At the PET-OMat-S (machine-learned potential) level, LiZr₂Mo (P4/mmm) shows an atomic volume of 19.6 Å³ per atom.
At the HSE06 hybrid DFT level, MgPtAu₆ (I4/mmm) shows a theoretical band gap E_g of 0.00 eV.
At the rev-vdW-DF2 level, MoSnSe₄ (Imm2) (at the lattice parameters of ZrSnSe₄) shows a D(E) averaged from about 0.2 eV below to about 0.2 eV above E_F of 0.406 states/eV per atom, a spin polarization ratio near the Fermi energy of 40.60 % and a largest local spin magnetic moment μ_spin of 1.285 μB.
At the HSE06 hybrid DFT level, YCu (Cmcm) shows an atomic volume of 22.0 Å³ per atom.
According to DFT-LDA, Li₈Se₃SO₁₆ (P2) has an atomic volume of 11.1 Å³ per atom.
According to r2SCAN+rVV10, WOBr₄ (I4) (under biaxial strain of -2.25% in the (001) plane) has a strain along the (001) plane normal of 0.668 %.
According to r2SCAN meta-GGA, Rb₂TlScCl₆ (P4/mmm) has a ΔH_f of -1.94 eV atom⁻¹.
At the r2SCAN+D3(BJ) level, Zr₂I₄BrCl (Pm) shows a ΔH_f of -1.57 eV atom⁻¹.
Measurements on unstrained ZnPo (sphalerite, F-43m) find a density of 7.2 g/cm³. According to r2SCAN meta-GGA, ZnPo (P6₃mc) (under biaxial strain of +2% in the (0001) plane) has a cell parameter a of 4.551 Å, a cell parameter along the c axis of 7.268 Å, a ρ of 6.989 g cm⁻³, an average nearest-neighbor distance of 2.748 Å, a minimum distance from Zn to its nearest neighbors of 2.748 Å and a largest Zn–ligand distance in the first coordination shell of 2.773 Å.
At the HSE06 hybrid DFT level, Li₂MnCl₄ (I4̄2m) shows a magnetization M of 0.71 μB per atom.
According to DFT (PBEsol), Ti₂Bi (I4/mmm) (external pressure of 4 GPa) has a theoretical band gap E_g of 0.00 eV.
At the PET-OMat-S (machine-learned potential) level, NiCo₂Cu₂Al (Imm2) shows an atomic volume of 11.7 Å³ per atom.
According to HSE06 hybrid DFT, inverse trirutile WV₂O₆ has a magnetization M of 0.44 μB per atom.
At the MACE-MPA-0 (machine-learned potential) level, Co₃Ag₃Cu (Cm) shows a bulk modulus B of 121 GPa.
At the vdW-DF level, Mg₅Hg₂Se₃Te₄ (R3m) shows a theoretical direct gap E_g,dir of 0.766 eV.
At the PET-OMat-S (machine-learned potential) level, KS (P-62m) shows an atomic volume of 31.5 Å³ per atom.
According to HSEsol, HgZn3Se4 (P-4m2) has a theoretical band gap E_g of 1.45 eV.
At the PBE+U level, SrV₃Mn₄O₁₂ (R3̄) shows a cell parameter a of 10.67 Å and a cell parameter along the c axis of 6.611 Å.
At the DFT-LDA level, MoS₃ (P4̄2₁m) shows a D(E) averaged from about 0.4 eV below to about 0.4 eV above E_F of 0.588 states/eV per atom.
According to r2SCAN+rVV10, Mn₃Fe₂Co₂ (R3m) (under biaxial strain of -0.5% in the (0001) plane) has a D(E) averaged from about 0.2 eV below to about 0.2 eV above E_F of 1.402 states/eV per atom.
At the Stillinger-Weber (force field) level, CdZnS₂ (P4̄m2) (under biaxial strain of -0.8% in the (110) plane) shows an elastic strain energy of 0.976 meV atom⁻¹ and a mean in-plane stress σ_∥ (positive = tensile) of -0.901 GPa.
Experimentally, HgSe (F-43m) has a volume of 27.98 Å³/atom (diffraction). According to HSE06+D3, HgSe (Pnma) has an atomic volume of 28.8 Å³ per atom.
According to RPA@r2SCAN, Cr₃N₂ (R3̄c) (remark: doubtful: it includes the strain energy of another functional's geometry) has a ΔH_f of -0.39 eV atom⁻¹.
At the r2SCAN meta-GGA level, Ti₂SSeTe₂ (R3m) (at the lattice parameters of Mo₂SSeTe₂) shows a D(E) averaged from about 0.2 eV below to about 0.2 eV above E_F of 0.588 states/eV per atom.